{"compound": "WZrSe5", "space_group": "I4mm", "method": "PET-OMat-S (machine-learned potential)", "remark": "without LO-TO splitting", "highest phonon wavenumber at q = 0 (without LO–TO splitting) [1/cm]": 301}
{"compound": "Nb4C2PS", "space_group": "P-6m2", "system": "+2.4% biaxial strain in the (0001) plane, other dimensions held", "method": "DFT-LDA", "density of states within about 0.2 eV of the Fermi energy [states/eV per atom]": 0.420}
{"compound": "WNbO4", "space_group": "Cmmm", "system": "-0.8% biaxial strain in the (100) plane", "method": "DFT (PBE)", "volume per atom [A^3/atom]": 11.5}
{"compound": "ZrSe3", "space_group": "P2_1/m", "method": "PBE+D3(BJ)", "density of states within about 0.2 eV of the Fermi energy [states/eV per atom]": 0.102}
{"compound": "NbRuBa2O6", "space_group": "P4/mmm", "method": "DFT (PBEsol)", "density of states within about 0.2 eV of the Fermi energy [states/eV per atom]": 0.310, "max. atomic spin moment ms [μB]": 0.786}
{"compound": "Ca3Ti2SnO9", "space_group": "P4/mmm", "method": "PBE0", "calculated band gap [eV]": 4.08}
{"compound": "CuTa3O8", "space_group": "Pmmn", "system": "on the lattice of NaTa3O8", "method": "HSEsol", "calculated band gap [eV]": 1.97}
{"compound": "TiSnPb2O6", "space_group": "Fm-3m", "method": "r2SCAN meta-GGA", "CBM effective mass [m_0]": 0.30}
{"compound": "Sn2NiCu3Ag2", "space_group": "R3m", "system": "at 1.5 GPa", "method": "DFT (PBE)", "volume strain εV [%]": -1.472}
{"compound": "HfS2", "space_group": "P-3m1", "system": "on the lattice of HfSe2", "method": "r2SCAN+D3(BJ)", "remark": "without LO-TO splitting", "highest phonon wavenumber at q = 0 (without LO–TO splitting) [1/cm]": 312, "observed": "unstrained HfS2 (1T, P-3m1): highest zone-centre phonon = 340.2 cm⁻¹ (300 K, Raman scattering)"}
{"compound": "purple plague (AuAl2)", "space_group": "Fm-3m", "system": "at 12 GPa", "method": "rev-vdW-DF2", "density of states within about 0.2 eV of the Fermi energy [states/eV per atom]": 0.292, "mean magnitude of the group velocity on the Fermi surface [10⁵ m/s]": 10.91}
{"compound": "Al2GaInSe6", "space_group": "R3", "method": "DFT (PBEsol)", "volume per atom [A^3/atom]": 21.8}
{"compound": "Hg2PBr", "system": "sheet", "method": "WC", "minimum optical phonon frequency ω_min at the Γ point (imaginary modes negative) [1/cm]": 21.42}
{"compound": "PbGeSSe", "space_group": "Pmn2_1", "method": "DFT (PBE)", "CBM effective mass [m_0]": 0.15}
{"compound": "BiAuAg2", "space_group": "F-43m", "method": "DFT (PBE)", "density of states within about 0.2 eV of the Fermi energy [states/eV per atom]": 0.495, "mean magnitude of the group velocity on the Fermi surface [10⁵ m/s]": 6.935}
{"compound": "Ni2Co4Rh", "space_group": "R3m", "method": "DFT (PBE)", "unit-cell edge length a [Å]": 2.548, "cell length c [Å]": 43.14, "mass density [g/cm3]": 9.365, "average nearest-neighbour interatomic distance [Å]": 2.489, "min. Rh–1NN distance [Å]": 2.548, "longest Rh bond length in the first coordination shell [Å]": 2.633}
{"compound": "MgSiO3", "space_group": "R32", "method": "PBE+D3(BJ)", "remark": "doubtful: it includes the strain energy of another functional's geometry", "formation enthalpy [eV atom⁻¹]": -2.67, "observed": "MgSiO3 (enstatite, Pbca): formation enthalpy = -1545.1 kJ/mol (298 K)"}
{"compound": "Ga4Cl7", "space_group": "R-3m", "system": "at 6 GPa", "method": "mBJ", "CBM effective mass [m_0]": 0.69}
{"compound": "zinc-blende AlP", "space_group": "F-43m", "system": "+1.6% biaxial strain in the (001) plane", "method": "DFT (PBE)", "volume per atom [A^3/atom]": 21.3}
{"compound": "Cd5S2Se2Te", "space_group": "I-4m2", "method": "DFT (PBE)", "calculated band gap [eV]": 0.42}
{"compound": "Ga8SeS7", "space_group": "P3m1", "method": "PBE+D3(BJ)", "formation enthalpy [eV atom⁻¹]": -0.70}
{"compound": "SnZrS2Se2", "system": "nanosheet, +0.5% biaxial strain in its plane", "method": "r2SCAN meta-GGA", "IP [eV]": 6.58}
{"compound": "ordered Si0.5Ge0.25Sn0.25", "space_group": "P3m1", "system": "+2.4% biaxial strain in the (11-20) plane, other dimensions held", "method": "GFN1-xTB (tight binding)", "E(ε) − E(0) [meV atom⁻¹]": 12.72, "mean in-plane stress (negative in compression) [GPa]": 3.202}
{"compound": "PdTeSe", "space_group": "C2/m", "system": "-0.75% uniaxial strain along [010]", "method": "PET-OMat-S (machine-learned potential)", "E(ε) − E(0) [meV atom⁻¹]": 0.345, "σ_uniaxial (tensile > 0) [GPa]": -0.619}